First-principles data

| compound | symmetry | case | method | remark | result | experiment |
|---|---|---|---|---|---|---|
| β-iron disilicide | - | - | r2SCAN0 | - | calculated widest band gap in the vicinity of the Fermi level 2.523 eV; calculated occupied-unoccupied gap 2.523 eV | band gap 0.81 eV (beta (orthorhombic), single crystal, 4 K, optical transmission) |
| CdSn₃Se₄ | R3̄m | - | PET-OMat-S (machine-learned potential) | without LO-TO splitting | highest optical phonon frequency at Γ 154 cm⁻¹ | - |
| BaSn₂F₅I | Pmma | neutral vacant barium site, 36 atoms/cell | AM05 | doubtful: the moment doesn't fit the electron count, so bands are partly filled on this k-mesh | cell spin magnetic moment 1.021 Bohr magnetons; maximum atom-resolved spin moment 0.197 Bohr magnetons | - |
| Sc₄O (110) | Cmce | 11.2 Å thick layer | r2SCAN | - | electron work function 2.91 eV | - |
| Pt₂Te₃ | C2/m | bismuth substitutional on platinum (next to 6 Te), substituted fraction x = 1/12 | PBEsol | - | substitution energy 1.86 eV | - |
| Zr₄NiBi₂ (101) | I4/mcm | 4.6 Å thick layer | PBEsol | - | electron work function 3.91 eV | - |
| Sc₄InAlN₆ | Pmm2 | antimony substitutional on nitrogen (site 1 of 6), substituted fraction x = 1/24 | CAM-B3LYP | - | calculated widest band gap in the vicinity of the Fermi level 4.378 eV; calculated occupied-unoccupied gap 4.378 eV | - |
| Fe₁₁Co | P6̄m2 | aluminum substitutional on iron (site 6 of 6), 9.09% Al doping | LAK | - | electronic density of states near the Fermi level (within about 0.4 eV) 0.859 states/eV per atom; degree of spin polarisation around E_F -70.05 %; cell spin magnetic moment 29.7 Bohr magnetons; maximum atom-resolved spin moment 2.964 Bohr magnetons | - |
| CsBe2I5 | C2 | neutral Cs vacancy, 32-atom cell | PBEsol | - | mean outward NN displacement Δr around the defect 0.048 Å; maximum host-atom displacement 0.161 Å | - |
| Pd₆Ge₂S | P6̄2m | - | PET-OMat-S (machine-learned potential) | without LO-TO splitting | highest optical phonon frequency at Γ 238 cm⁻¹ | - |
| K2Pd3Te4 | Fmmm | (001) surface, 6.7 Å film | PBEsol | - | electron affinity (EA) 2.94 eV | - |
| Nb₅Mo₄Ru | P4/mmm | - | r2SCAN | - | electronic density of states near the Fermi level (within about 0.2 eV) 0.541 states/eV per atom | - |
| Ag3Cu2Al3 | P3m1 | (11-20) surface, 5.7 Å film | r2SCAN | doubtful | electronic density of states near the Fermi level (within about 0.2 eV) 0.281 states/eV per atom | - |
| α-cristobalite GeO2 | P41212 | (100) surface, 10.0 Å film | HSE06 | - | average nearest-neighbor distance 1.737 Å; geometric slab thickness excluding atomic radii 7.109 Å; shortest interatomic contact 1.720 Å | - |
| Pt₄S₃Se₃Te₂ | Cm | 2D form, 1 ML | HSE06+D3(BJ) | doubtful | electron affinity (EA) 5.00 eV | - |
| L10 TaIr | - | - | HSE06 | - | electronic density of states near the Fermi level (within about 0.4 eV) 0.608 states/eV per atom | - |